First-principles data

At the DFT-r2SCAN level, a (110)-oriented surface of full-Heusler MnRh₂Sn (t_film = 8.8 Å) shows a magnetic moment of 1.20 Bohr magnetons per atom. According to rev-vdW-DF2, B2 NiMn (Pm3̄m) has a magnetic moment of 2.18 Bohr magnetons per atom. At the WC level, Co2AgPd (P2/m) shows a magnetic moment of 0.96 Bohr magnetons per atom. At the DFT-PBEsol level, a (100)-oriented surface of Co₂NiCu (I4/mmm) (t_film = 3.4 Å) shows a magnetic moment of 1.07 Bohr magnetons per atom. According to DFT-PBE, NiFe (P-6m2) has a magnetic moment of 1.57 Bohr magnetons per atom. In experiments on Fe0.5Ni0.5 (alloy, Fm-3m), the saturation moment per atom is 1.65 μB (magnetisation). According to DFT-PBE, HfCoNiSi2 (I-4m2) has a magnetic moment of 0.10 Bohr magnetons per atom. According to DFT (LDA), IrNi₂Cu (Pmmm) has a magnetic moment of 0.00 Bohr magnetons per atom. At the DFT-PBE level, Co₃Fe₂NiP₄ (Pmm2) shows a magnetic moment of 0.23 Bohr magnetons per atom.